Ag3As2 [Pbcm] / r²SCAN+rVV10 / calculated energy band gap 0.0 eV
calcium pyroantimonate [#4] / HSE06 / calculated energy band gap 2.1 eV; vs lab value: Ca2Sb2O7 (orthorhombic, Imma): band gap = 4.5 eV (powder, UV-vis diffuse reflectance)
Sc2AsP [R-3m] / r2SCAN / calculated energy band gap 0.0 eV
Mn2SnGe [P-6m2] / r2SCAN / calculated energy band gap 0.0 eV
AgOF [#2] / HSE06 / calculated energy band gap 1.8 eV
TiNbVSn [#47] / r2SCAN / calculated energy band gap 0.0 eV
Pd$_5$Te$_2$ [#12] / r2SCAN / calculated energy band gap 0.0 eV
La2Ni2Se5 [P21/m] / r²SCAN+rVV10 / calculated energy band gap 0.0 eV
Fe$_3$Pt$_4$ [#146] / r2SCAN / calculated energy band gap 0.0 eV
Ag$_3$InHfO$_5$ [#157] / r²SCAN+rVV10 / calculated energy band gap 1.0 eV
In4Si [P-3m1] / r2SCAN / calculated energy band gap 0.0 eV
Mn$_3$H$_2$ [#63] / r2SCAN / calculated energy band gap 0.0 eV
LaBeAs$_2$ [#129] / r2SCAN / calculated energy band gap 0.0 eV
Nd$_2$CuAlO$_6$ [#14] / r2SCAN (remark: 4f levels left out) / calculated energy band gap 1.2 eV
CuNiF$_8$ [#13] / HSE06 / calculated energy band gap 1.6 eV
Mg2MnWN4 [Pmma] / r2SCAN / calculated energy band gap 0.3 eV
Li$_6$LaAs$_3$ [#13] / r2SCAN / calculated energy band gap 1.2 eV
LiYZrON$_2$ [#44] / HSE06 / calculated energy band gap 2.7 eV
YCrNbO$_6$ [#31] / r²SCAN+U / calculated energy band gap 0.3 eV
Lu3Sc2Al3O12 [Ia-3d] / G0W0 with spin-orbit coupling / calculated energy band gap 7.1 eV
YFeSc$_2$O$_6$ [#4] / r²SCAN+U / calculated energy band gap 2.8 eV
strontium carbonate [#15] / HSE06 / calculated energy band gap 7.0 eV
Fe6Zn [P4/nmm] / r2SCAN / calculated energy band gap 0.0 eV
arsenic trioxide [#4] / evGW0 / calculated energy band gap 5.9 eV; vs lab value: As2O3 (phase not stated): band gap = 4.0 eV (approximate value)
Ba$_{11}$Fe$_6$O$_8$(AsO$_3$)$_2$(AsO$_4$)$_6$ [#166] / r²SCAN+U / calculated energy band gap 0.5 eV
V$_2$Se$_3$ [#167] / HSE06 / calculated energy band gap 0.0 eV
Mg$_3$MoN$_4$ [#12] / HSE06 / calculated energy band gap 2.9 eV
PdGeAs$_2$ [#60] / r²SCAN+rVV10 / calculated energy band gap 0.0 eV
Y$_2$W$_2$O$_7$ [#12] / r²SCAN+U / calculated energy band gap 1.4 eV
LaRuB [#14] / r2SCAN / calculated energy band gap 0.0 eV
Zn$_3$In$_2$N$_4$ [#139] / r2SCAN / calculated energy band gap 0.0 eV
LiBiS$_2$ [#164] / HSE06 / calculated energy band gap 1.5 eV